Simulation summary

1. carbon dioxide (#182): WC calculated band gap 5.64 eV
2. TaCr2CN2 (#156): MS2 D(E) averaged from about 0.2 eV below to about 0.2 eV above EF 0.358 states/eV per atom
3. C4H6N4O3S2 (P-1): r2SCAN+D4 volume 10.5 Å3/atom; vs measured: volume = 10.81 Å³/atom (100 K, diffraction)
4. PbSiOSe2 (#19): r2SCAN+rVV10 hole effective mass (harmonic mean over directions) 0.958 m₀
5. TaPt2Ni (#139), +3% strain along [001], no Poisson relaxation: BEEF-vdW D(E) averaged from about 0.2 eV below to about 0.2 eV above EF 0.447 states/eV per atom, average Fermi velocity 4.633 10⁵ m/s, elastic strain energy 14.28 meV/atom, σ (uniaxial, tension positive) 9.997 GPa
6. Cs2MoI6 (#164): DFT (PBEsol) density 5.209 g cm⁻³, mean distance to the closest neighbouring atom 3.004 angstrom, unit-cell parameter a 7.918 angstrom, c-axis lattice parameter 6.594 angstrom, Mo-site bond length averaged over the 6 nearest neighbours 2.742 angstrom
7. tritin tetraoxide (#55): DFT (LDA) (remark: doubtful: it includes the strain energy of another functional's geometry) ΔHf -1.65 eV atom⁻¹
8. rubidium orthosilicate (#2), -3% strain along [100], no Poisson relaxation: MACE-MPA-0 (machine-learned potential) elastic strain energy 3.852 meV/atom, σ (uniaxial, tension positive) -2.063 GPa
9. SmOBr (R-3m): SevenNet-l3i5 (machine-learned potential) frequency of the lowest Γ-point optical mode (negative values denote imaginary frequencies) 61.85 cm⁻¹
10. Ba3In2O5Se (#123): DFT (r2SCAN) ΔHf -2.37 eV atom⁻¹
11. SnMoS2Se2 (#12): mBEEF D(E) averaged from about 0.2 eV below to about 0.2 eV above EF 0.539 states/eV per atom
12. La2Co2Ge (#166): r2SCAN+rVV10 D(E) averaged from about 0.2 eV below to about 0.2 eV above EF 1.085 states/eV per atom